EV93 run on BiCu₂CsCl₆ in R3̄, No. 148 finished: ⟨ε_∞⟩ = 3.282, long-wavelength index of refraction (isotropic average) = 1.812, birefringence (n_e − n_o) = -0.308
HSE06 run on LaCo2B2 in I4/mmm finished: V/N = 13.0 Å^3/atom
BEEF-vdW run on TaTiS in P4/nmm, No. 129 finished: V/N = 17.4 Å^3/atom
TM run on Nb₂HfSrO₈ in P3̄m1, No. 164 finished: enthalpy of formation = -2.96 eV atom⁻¹
HSE06 run on ordered Ga₀.₅Al₀.₅BP₂ in Pm, No. 6, biaxially strained by -2.4% in the (100) plane finished: min. optical phonon freq. at Γ (imag. as negative) = 84.37 cm^-1
r2SCAN run on NbTa₂HfC₄ in Pmm2, No. 25 finished: enthalpy of formation = -0.85 eV atom⁻¹
HSEsol run on Zr2Ir3Cd2 in R-3m, +2.4% uniaxial strain along [1-100] finished: computed E_gap = 0.00 eV
r2SCAN run on Al4NAs2P in I-4 finished: computed smallest valence-to-conduction band gap at the same k-point = 1.329 eV
PET-OMAD-S (machine-learned potential) run on PbCd₂S₂Se in P1, No. 1 finished: enthalpy of formation = -0.51 eV atom⁻¹
HSE06 run on GaCu₂Ca₃ in P4/mmm, No. 123 finished: elastic stiffness coefficient c33 = 55.28 GPa, elastic stiffness coefficient c44 = 24.26 GPa, ν (Hill average) = 0.263, isotropic aggregate V_P = 4.106 km/s, v_t (polycrystal) = 2.330 km/s, Debye temperature from elastic constants = 267.0 K
HSE06 run on MgHfN2 in R-3m finished: computed smallest valence-to-conduction band gap at the same k-point = 3.499 eV
r2SCAN run on ε-cobalt monosilicide, ε = +2.4% along [110], all other strain components zero finished: energy difference ΔE with respect to the unstrained lattice = 7.507 meV/atom, uniaxial stress (tension positive) = 9.216 GPa
PET-OMAD-S (machine-learned potential) run on Rh₂CaB₂ in Fddd, No. 70 finished: V/N = 14.1 Å^3/atom; vs experiment: volume 14.29 Å³/atom (diffraction)
HSE06+D3(BJ) run on MoSnS₃Te in P3m1, No. 156 (remark: doubtful) finished: D(E) averaged from about 0.2 eV below to about 0.2 eV above E_F = 0.205 states/eV per atom
HSE06 run on Ru₃Ni in C2/m, No. 12 finished: enthalpy of formation = 0.24 eV atom⁻¹
PBEsol run on cubic titanium dioxide in Fm3̄m, No. 225 (remark: without LO-TO splitting) finished: top zone-centre optical mode = 578 cm^-1; vs experiment: TiO2 (rutile, P42/mnm): highest zone-centre phonon 826 cm⁻¹ (single crystal, B2g mode)
r2SCAN+rVV10 run on InRh₂Fe in P4/mmm, No. 123, -3% strain applied along the [100] axis finished: magnetic moment per atom = 1.15 Bohr magnetons per atom
PBEsol run on AgRb₅SOTe in P4mm, No. 99 finished: min. optical phonon freq. at Γ (imag. as negative) = 30.98 cm^-1, ⟨ε_∞⟩ = 3.378, long-wavelength index of refraction (isotropic average) = 1.838
PBEsol+SOC run on Cd3HgMn2Te6 in P3m1 (remark: not the ground state) finished: largest local magnetic moment (spin contribution) = 4.304 μ_B, maximum absolute local orbital moment = 0.023 μ_B
PET-OMat-S (machine-learned potential) run on PdCoAs in F4̄3m, No. 216, using the RuPdAs cell parameters (remark: without LO-TO splitting) finished: top zone-centre optical mode = 188 cm^-1
r2SCAN run on SnCuAg₂ in Imm2, No. 44 finished: mass per unit volume = 9.538 g cm⁻³, mean nearest-neighbour distance = 2.876 Å, lattice constant a = 4.193 Å, b = 4.195 Å, unit-cell edge length c = 7.878 Å, mean distance d_avg of the 12 nearest atoms from the Sn site = 2.907 Å
r2SCAN+D3(BJ) run on BClBrI in P2₁/m, No. 11, under an applied pressure of 1 GPa finished: computed smallest valence-to-conduction band gap at the same k-point = 3.616 eV
r2SCAN run on Cd2Al2O5 in Ima2 finished: mass per unit volume = 5.978 g cm⁻³, mean nearest-neighbour distance = 1.905 Å, lattice constant a = 13.88 Å, b = 5.404 Å, unit-cell edge length c = 5.313 Å, mean distance d_avg of the 7 nearest atoms from the Cd site = 2.400 Å
r2SCAN run on Zn₂Ni₂NbTi in P3̄m1, No. 164 finished: min. optical phonon freq. at Γ (imag. as negative) = 103.5 cm^-1